Simulation summary

PBE predicts that alpha-cristobalite SiO2 (P41212) has a static dielectric constant of 4.0. As measured, it has a static permittivity of 3.81 (cristobalite, ceramic, microwave frequency).

r²SCAN gives BaAl4 (I4/mmm, no. 139) (+0.75% [001] uniaxial strain) a mean transverse normal strain of -0.207 %.

PBEsol predicts that SiGe (P-3m1, no. 164) (-1.2% biaxial strain parallel to (0001)) has a perpendicular strain ε⊥ along the (0001) normal of 0.406 %.

PET-OMAD-S (machine-learned potential) predicts that PdAu4Cu3Sn4 (C2/m, no. 12) (-1.6% [010] uniaxial strain) has an energy relative to the unstrained structure of 1.345 meV/atom and a stress along the uniaxial loading direction (positive for tension) of -1.499 GPa.

LDA predicts that Mo4Se4TeS3 (Cm, no. 8) (+3% [100] uniaxial strain) has a hole conductivity effective mass (directional harmonic mean) of 1.161 m0.

mBJ gives CaSrTi2O6 (Amm2) a hole conductivity effective mass (directional harmonic mean) of 1.429 m0.

r²SCAN gives PtSn4 (Ccce, no. 68) an atomic volume of 23.9 Å³/atom. Measurements on PtSn4 (Ccce) find a volume of 23.39 Å³/atom (diffraction).

MACE-MPA-0 (machine-learned potential) gives CaCo2O4 (Cmcm, no. 63) (-2.25% biaxial strain parallel to (001)) an atomic volume of 10.3 Å³/atom.

vdW-DF-cx predicts that Nb4AsP3 (C2, no. 5) (+2.4% biaxial strain parallel to (001)) has a density of states within about 0.2 eV of the Fermi energy of 0.158 states/eV per atom.

PBE gives titanium orthosilicate (Cmmm, no. 65) (+0.5% biaxial strain parallel to (010)) a min. optical phonon freq. at Γ (imag. as negative) of -85.72 cm-1.

PBE+D3(BJ) gives GaAlO3 (R-3c, no. 167) (constrained to the InAlO3 lattice) a theoretical Eg of 1.87 eV. In experiments on GaAlO3 (alloy, R-3c), the band gap is 6.45 eV (film, XPS energy-loss onset).

PET-MAD-S 1.6 (machine-learned potential) predicts that Ta2W3VC6 (Cm, no. 8) (-2% biaxial strain parallel to (010)) has an atomic volume of 10.3 Å³/atom.